hybrid DFT (HSE06) run on V2O5 (P4/nmm) finished: calculated minimum direct band gap = 2.58 eV, signed distance to the hull of all other phases (positive above) = 33 meV/atom [measured: V2O5 (Pmmn): smallest direct gap = 2.3 eV (powder, diffuse reflectance)]
r2SCAN-L run on PtHg (P4/mmm) finished: formation energy from the elements = 0.03 eV per atom
r2SCAN+rVV10 run on CaCuF4 (I4/mcm) finished: calculated density = 4.05 g cm⁻³, signed distance to the hull of all other phases (positive above) = -14 meV/atom, cohesive energy (E_coh) = 4.74 eV per atom
DFT (r2SCAN) run on V6WRu (#139), (001) face finished: E_surf = 3.36 J m-2
hybrid DFT (HSE06) run on Al2H4BC2P2O8(PO4) (#2) finished: formation energy from the elements = -2.02 eV per atom
DFT (r2SCAN) run on K2NbO3Cl (#107) finished: magnetic moment = 0.00 Bohr magnetons per atom
DFT (r2SCAN) run on Cu2Re3N6 (#193) finished: maximum magnetic moment on an individual atom = 0.20 μ_B, saturation magnetization = 0.00 T, magnitude of the spin polarization at the Fermi level = 0.00 %, energy advantage of parallel spin alignment over the best alternative arrangement = -8 meV per magnetic atom
hybrid DFT (HSE06) run on Tm2V2O7 pyrochlore (remark: 4f moments left out) finished: magnetic moment = 0.18 Bohr magnetons per atom
r2SCAN+D4 run on yttrium dioxycarbonate (#15) finished: magnetic moment = 0.00 Bohr magnetons per atom
HSEsol run on ZnGaPS (#29) finished: cell volume per atom = 19.7 Å^3/atom
DFT (r2SCAN) run on CuBe3AlO5 (#160), (11-23) face (remark: may be polar) finished: E_surf = 1.88 J m-2
hybrid DFT (HSE06) run on CaZr(SO4)F4 (#82) finished: formation energy from the elements = -2.97 eV per atom
DFT (r2SCAN) run on VTcSi4 (P6422) finished: calculated density = 5.76 g cm⁻³, signed distance to the hull of all other phases (positive above) = -2 meV/atom, cohesive energy (E_coh) = 5.43 eV per atom
DFT (r2SCAN) run on Ti2MnCu2Hg2 (#139) finished: formation energy from the elements = -0.03 eV per atom
DFT-PBEsol run on Ag4CdAl3 (#156) finished: formation energy from the elements = -0.06 eV per atom
DFT (r2SCAN) run on ScNi6Ge4 (#187) finished: bulk elastic modulus = 169 GPa
DFT (r2SCAN) run on Co19Ir5 (P-6m2) finished: cell volume per atom = 11.6 Å^3/atom
DFT (r2SCAN) run on La3Lu3MoSn2 (#189) finished: modulus of rigidity (G) = 33 GPa, Young modulus = 84 GPa
hybrid DFT (HSE06) run on Ca3MoO6 (#148) finished: calculated minimum direct band gap = 4.02 eV, calculated band gap with SOC = 4.01 eV
DFT (r2SCAN) run on La3Ni4 (#148), (02-21) face, no spin finished: E_surf = 0.90 J m-2
DFT (r2SCAN) run on WMo2C3 (R32) finished: formation energy from the elements = -0.17 eV per atom
hybrid DFT (HSE06) run on Hf2NbO2N3 (#63) finished: magnetic moment = 0.00 Bohr magnetons per atom
r2SCAN+rVV10 run on CaTi3Sb4 (#69) finished: cell volume per atom = 22.3 Å^3/atom
DFT (r2SCAN) run on Pb12O17 (#10) finished: bulk elastic modulus = 50 GPa
DFT (r2SCAN) run on Ag7CmTiV7O8F32 (#1) finished: cell volume per atom = 13.0 Å^3/atom
DFT (r2SCAN) run on Zr8O15 (Pmm2) finished: calculated density = 5.99 g cm⁻³
DFT (r2SCAN) run on Re3B (#63), hydrogen in an interstitial position finished: binding energy of an extra hydrogen atom to the host lattice = -0.31 eV, volume change on inserting one H atom = 2.6 Å3, total magnetic moment of the cell with one extra H atom relative to the pristine cell = 0.00 μ_B
DFT (r2SCAN) run on ScMoGe (#62) finished: magnetic moment = 0.00 Bohr magnetons per atom
hybrid DFT (HSE06) run on Ta3VSb12O32 (#1) finished: calculated band-gap energy = 2.59 eV
DFT (r2SCAN) run on Na3LiPt4As4S8 (P1) finished: splitting between the top two valence bands at the VBM = 0.01 eV
r2SCAN+U ΔSCF, scaled to measurement run on Li4Ca3Ge2N6 (#12) finished: estimated lowest 4f→5d absorption energy of Ce³⁺ = 1.88 eV
DFT (r2SCAN) run on Zr7Sn15TaTcO48 (P1), (10-1) surface finished: E_surf = 1.16 J m-2